First-principles data

[PET-OMat-S (machine-learned potential)] orthorhombic Al₄NiRhRu₂ [Cmmm]: cell volume per atom = 13.2 Å³ per atom
[DFT (PBE)] Ga5AlSb5P [Cm]: ΔHf = -0.18 eV atom⁻¹
[PBE0@PBE] (001) pyrite-type RuTe₂ surface, 12.9 Å film: calculated band-gap energy = 1.56 eV; vs observed: bulk RuTe2 (Pa-3): band gap = 0.39 eV (single crystal, optical absorption)
[DFT (PBEsol)] (100) monoclinic SnIn surface [C2/m], 10.8 Å film: average nearest-neighbor distance = 3.226 Å, film thickness measured between the outermost atomic centers = 8.207 Å, minimum distance between any two atoms = 3.214 Å
[r2SCAN+D3(BJ)] (11-20) rhombohedral GaInS₃ surface [R3c], 6.4 Å film: valence band maximum below the vacuum level = 6.52 eV
[DFT (PBE)] rock-salt ZrN [Fm-3m], Hᵢ⁰, 32-atom cell, Zr-rich (remark: doubtful: it includes the strain energy of another functional's geometry): formation energy E_f = 1.58 eV
[DFT (PBE)] orthorhombic ZrCaSi₂ [Amm2]: lowest zone-centre optic mode frequency (negative when imaginary) = 169.6 cm⁻¹
[DFT (PBE)] LiZnP [F-43m], (110) surface, 6.1 Å film: surface energy γ = 0.61 J m⁻²
[DFT-LDA] (11-20) rhombohedral Sn₂IrCuIn₂ surface [R-3m], 6.7 Å film: surface energy γ = 0.95 J m⁻²
[MACE-MPA-0 (machine-learned potential)] hexagonal RhB: ΔHf = -0.40 eV atom⁻¹
[r2SCAN meta-GGA] rhombohedral HgCdSSe [R3m], V_Cd⁰, 28-atom cell, from the pure elements: formation energy E_f = 3.63 eV
[PET-OMAD-S+D3(BJ) (machine-learned potential)] monoclinic Al₂Ga₄P₅N [C2]: bulk modulus B0 = 96 GPa
[DFT (PBEsol)] tetragonal ZnCd₂MgS₄ [I-4]: cell volume per atom = 22.7 Å³ per atom
[HSE06 hybrid DFT] rhombohedral PbBr₂ [R-3m], two-dimensional (2D) nanosheet, 2 layers: conduction band minimum below the vacuum level = 4.06 eV
[DFT (PBEsol)] HfTiSi2, (100) film, about 7 Å thick (on the ordered crystal's own axes), with Nb for the outermost Ti: average nearest-neighbor distance = 2.483 Å, vertical height h between the lowest and highest atoms = 5.782 Å, nearest-neighbor distance between a substituted site and the rest of the film = 2.481 Å
[DFT (PBEsol)] hexagonal ordered Sn₀.₅Ge₀.₅ [P6₃mc]: a-axis lattice constant = 4.312 Å, cell parameter along the c axis = 7.090 Å, ρ = 5.566 g/cm3, average nearest-neighbor distance = 2.643 Å, mean nearest-neighbour (NN) distance of tin for a coordination number of 4 = 2.647 Å
[PBEsol+D3(BJ)] alpha-SnO [P4/nmm], sheet, 3 layers: valence band maximum below the vacuum level = 4.23 eV; vs observed: SnO (P4/nmm): ionisation energy = 4.65 eV (film, p-type, measured in air, photoelectron spectroscopy in air)
[DFT (PBEsol)] B4 MgS, V_Mg⁰, 36-atom cell: total spin magnetic moment of the cell = 2 μB, maximum site-projected spin moment = 0.260 μB
[DFT (PBE)] tetragonal Ga₃Ru [P4₂/mnm], V_Ga⁰ (2-fold site), 32-atom cell, Ru-rich (remark: doubtful: it includes the strain energy of another functional's geometry): formation energy E_f = 1.78 eV
[DFT (PBEsol)] LiIr [P-6m2], (11-20) surface, 4.0 Å film: surface energy γ = 2.23 J m⁻²
[MACE-MPA-0 (machine-learned potential)] trigonal B₂NP [P3m1]: cell volume per atom = 9.1 Å³ per atom
[DFT (PBEsol)] Cu2MnSn [Cmcm]: magnetization M = 0.82 μB per atom; vs observed: Cu2MnSn (Heusler, Fm-3m): saturation moment per atom = 1.03 μB (0 K)
[HSE06 hybrid DFT] ZrO2 [P42/nmc], (100) surface, 16.3 Å film: valence band maximum below the vacuum level = 6.67 eV
[vdW-DF-cx] Hf2TiN3 [C2/m], (100) surface, 19.9 Å film (remark: doubtful: it includes the strain energy of another functional's geometry): surface energy γ = 2.06 J m⁻²
[DFT (PBEsol)] HfTiSi4 [F222], (110) surface, 8.5 Å film: work function φ = 4.17 eV
[DFT (PBE)] monoclinic Al₃InMg₂O₈ [Cm]: a-axis lattice constant = 16.93 Å, b-axis lattice constant = 3.204 Å, cell parameter along the c axis = 5.576 Å
[DFT-LDA] orthorhombic Ti₃NbSi₂Ge₂ [Pmmm]: N(E) within ~0.4 eV of EF = 0.622 states/eV per atom
[DFT (PBE)] Li2BiAsO6 [R3], neutral Bi interstitial, 40-atom cell: largest host-atom relaxation distance = 3.176 Å
[DFT (PBEsol)] (100) orthorhombic Si₃C surface [Pmn2₁], 6.7 Å film: valence band maximum below the vacuum level = 4.73 eV
[DFT (PBEsol)] (110) tetragonal ordered Sc₀.₇₅In₀.₂₅N surface [P4/mmm], 4.5 Å film: average nearest-neighbor distance = 2.141 Å, film thickness measured between the outermost atomic centers = 2.387 Å, minimum distance between any two atoms = 2.100 Å
[BLYP] monoclinic Sn₄Ag₃Au₂Ni₃ [P2/m]: cell volume per atom = 20.0 Å³ per atom
[revPBE] 1T-HfSe₂ [P-3m1], two-dimensional (2D) nanosheet, 3 layers: valence band maximum below the vacuum level = 5.49 eV